Crystal & Symmetry & Case & Functional & Remark & Result & observed \\
\hline
AgCu$_2$Al$_2$(100) surface & P4/mbm & 10.7 Å film & LDA & - & density of electronic states g(E) within roughly 0.2 eV on either side of the Fermi level 0.239 states/eV per atom & - \\
Hf2ZrTaS8 & P2/m & - & GAM & - & density of electronic states g(E) within roughly 0.4 eV on either side of the Fermi level 0.294 states/eV per atom & - \\
ScCoBN(100) surface & P4/nmm & 4.9 Å film & LDA & - & workfunction 4.30 eV & - \\
Pt$_3$Ag(11$\bar{2}$0) surface & R$\bar{3}$m & 8.3 Å film & v2-sregTM & - & density of electronic states g(E) within roughly 0.2 eV on either side of the Fermi level 1.428 states/eV per atom & - \\
Sc$_3$FeC$_4$(100) surface & Immm & 5.0 Å film & PBEsol & - & total magnetic moment per atom 0.06 μ_B/atom & - \\
gallium orthoniobate (GaNbO$_4$) & I4$_1$md & (110)-oriented surface, 7.0 Å film & HSEsol & - & electron affinity 4.46 eV & - \\
La$_8$SnSb$_3$Te$_4$ & R$\bar{3}$m & neutral missing La atom (next to 3 Sb and 3 Te), 32-atom cell, from the pure elements & LDA & doubtful: it includes the strain energy of another functional's geometry & formation enthalpy 3.34 eV & - \\
Rh$_4$Cu(110) surface & I4/m & 4.2 Å film & HISS & - & calculated E$_{gap}$ 0.00 eV & - \\
WFe$_2$Al(110) surface & P4/mmm & 12.1 Å film & HSEsol & - & density of electronic states g(E) within roughly 0.2 eV on either side of the Fermi level 0.374 states/eV per atom & - \\
Sr3NBi & Pm-3m & As substituting for N, 1 in 7 & SevenNet-0 (machine-learned potential) & - & substitutional energy -0.23 eV & - \\
CuO & P42/mmc & - & HSE06 & - & cell volume per atom 10.9 Å³/atom & CuO (C2/c): volume 10.13 Å³/atom (diffraction) \\
La$_2$Au$_3$AgAl$_4$ & P$\bar{4}$m2 & neutral missing Al atom (site 1 of 3), 30-atom cell & PBEsol & - & density of electronic states g(E) within roughly 0.4 eV on either side of the Fermi level 0.605 states/eV per atom & - \\
YSc$_2$Zn & P4/mmm & neutral B interstitial defect, 32-atom cell & OFR2 & - & density of electronic states g(E) within roughly 0.4 eV on either side of the Fermi level 1.198 states/eV per atom & - \\
BeHgS$_2$(110) surface & I$\bar{4}$2d & 3.8 Å film & PBEsol+D3(BJ) & - & calculated E$_{gap}$ 2.49 eV & - \\
Ba2SrWO6 & C2/m & - & rMS-RPBEl & - & calculated E$_{gap}$ 3.16 eV & - \\
Ni8Si & I4/mmm & Fe substituting for Ni (next to 11 Ni and 1 Si), 1 in 24 & PBEsol & - & density of electronic states g(E) within roughly 0.4 eV on either side of the Fermi level 1.261 states/eV per atom; spin polarisation near the Fermi level -27.44 %; net magnetic moment of the simulation cell (spin only) 9.098 Bohr magnetons; maximum spin magnetic moment on a single atom 2.646 Bohr magnetons & - \\
TaW3S7Te & P3m1 & Cl substituting for S (site 3 of 7), 1 in 28 & HSE03 & - & density of electronic states g(E) within roughly 0.4 eV on either side of the Fermi level 0.216 states/eV per atom & - \\
Ca2CuO3 & Immm & Y substituting for Ca, 25% Y & HSE06 & - & density of electronic states g(E) within roughly 0.4 eV on either side of the Fermi level 0.197 states/eV per atom & - \\
AgHg2AlS4 & I-42m & (100) surface, 11.5 Å film & HSE06 & - & ionization potential (IP) 7.03 eV & - \\
YNi4As2 & P42/mnm & - & PBEsol & - & cell volume per atom 13.6 Å³/atom & - \\
TiTa$_5$W$_6$ & Immm & - & MACE-MPA-0 (machine-learned potential) & without LO-TO splitting & top zone-centre optical mode 239 cm^-1 & - \\
ZrPd6Ga & P4/mmm & neutral Pd-on-Ga antisite, 32-atom cell, from the pure elements & r2SCAN+D3(BJ)-ATM & - & formation enthalpy 2.16 eV & - \\
HfNbCSn & - & thin film exposing the (10$\bar{1}$0) face, about 8 Å thick & HSE06 & - & workfunction 3.81 eV & - \\
CuC$_3$NH$_4$I & P$\bar{1}$ & 2D sheet, 1 layer & LDA & - & electron affinity 3.74 eV & - \\